Calculations on cubic RuCuAl2 in Fm-3m with PET-OMAD-S (machine-learned potential) yield a volume of 12.9 Å³/atom.

With BLYP, we obtain for orthorhombic Y2Ni8SnGe in Immm (remark: doubtful: it includes the strain energy of another functional's geometry) an energy of formation of -0.37 eV/atom.

Calculations on CsZnTlF4 in I4mm (+3% uniaxial strain along [001], other dimensions held) with optB88-vdW yield a calculated band gap of 4.16 eV.

With revTPSS, we obtain for tetragonal ZnCdHg2Te4 in P-42m an energy of formation of -0.22 eV/atom.

With rVV10, we obtain for monoclinic LuSbI6 in C2 a lowest optical phonon at the zone centre (negative if imaginary) of 35.51 cm⁻¹.

Experimentally, CuAl (C2/m) has a volume of 14.03 Å³/atom (diffraction). Calculations on CuAl in Amm2 with HSE06 yield a volume of 15.0 Å³/atom.

With GGA-PBEsol, we obtain for cubic Ba3GeO5 in P-43m a static permittivity of 17.5.

With r²SCAN, we obtain for ScBiO3 in Cc an energy of formation of -2.55 eV/atom.

Calculations on cubic Ba2ZrSnO6 in Fm-3m with GGA-PBEsol (remark: doubtful: two programs disagree under PBEsol) yield a lowest optical phonon at the zone centre (negative if imaginary) of 58.25 cm⁻¹.

With r²SCAN, we obtain for tetragonal GaAsS4 in I-4 (at 4.5 gigapascals) a change in volume of -13.85 %.

Calculations on monoclinic Pb3Sn3SeS5 in Cm ((100) biaxial strain, ε = -1.5%) with MACE-MPA-0 (machine-learned potential) yield an energy relative to the unstrained cell of 1.506 meV/atom and a mean in-plane stress, positive in tension of -0.597 GPa.

Calculations on tetragonal CdSnO2 in I-42d with GGA-PBEsol (remark: without LO-TO splitting) yield a top optical phonon of 413 cm-1.